crystal & space group & case & theory & remark & result & experimental value \\
\hline
BiO$_{5}$V & C2/c & - & DFT (PBEsol) & - & cell volume per atom 15.9 Å3/atom & - \\
Ba3SrCaO5 & Cm & - & HSE06 hybrid DFT & doubtful: the cell and its end members may not have kept one structure & E$_{mix}$ (ref. Sr$_{4}$CaO$_{5}$ and Ba$_{4}$CaO$_{5}$, both I4/m) 14.84 meV per atom & - \\
aluminum & P6/mmm & - & DFT (PBEsol) & without LO-TO splitting & maximum zone-center phonon frequency (no LO-TO splitting) 322 cm^-1 & - \\
tetradymite-type Bi$_{2}$Se$_{2}$Te & - & at 1.5 GPa & HSE06+D3(BJ) & - & cell volume per atom 28.0 Å3/atom & Bi2Se2Te (R-3m) at ambient pressure: volume 29.43 Å³/atom (diffraction) \\
InSiY$_{2}$ & Amm2 & - & DFT-LDA & doubtful & average v$_{F}$ 3.342 10⁵ m/s & - \\
Br$_{2}$O & I4$_{1}$/amd & - & HSE06+D3(BJ) & - & minimum optical phonon frequency ω$_{min}$ at the Γ point (imaginary modes negative) 35.06 cm^-1 & - \\
BiGaO3 & Cm & +2% biaxial strain in the (001) plane, other dimensions held & HSE06+BSE & - & index of refraction at 589 nm (excitons included) 2.364 & - \\
AlAs$_{6}$In$_{5}$ & P$\bar{4}$m2 & - & TASK & - & theoretical E$_{g}$^dir 0.953 eV & - \\
InPO4 & Cmmm & +5.4% shear strain between [010] and [100] & DFT (PBEsol) & doubtful: two programs disagree under PBEsol & minimum optical phonon frequency ω$_{min}$ at the Γ point (imaginary modes negative) -51.77 cm^-1 & - \\
CaHfN$_{2}$ & I4$_{1}$/amd & - & HSE06 hybrid DFT & - & formation enthalpy -1.53 eV atom⁻¹ & - \\
InO$_{2}$Sb & R$\bar{3}$m & - & SG4 & - & cell volume per atom 15.9 Å3/atom & - \\
Cd$_{2}$MgS$_{3}$ & P6$_{3}$mc & - & SCAN+rVV10 & - & theoretical E$_{g}$^dir 2.034 eV & - \\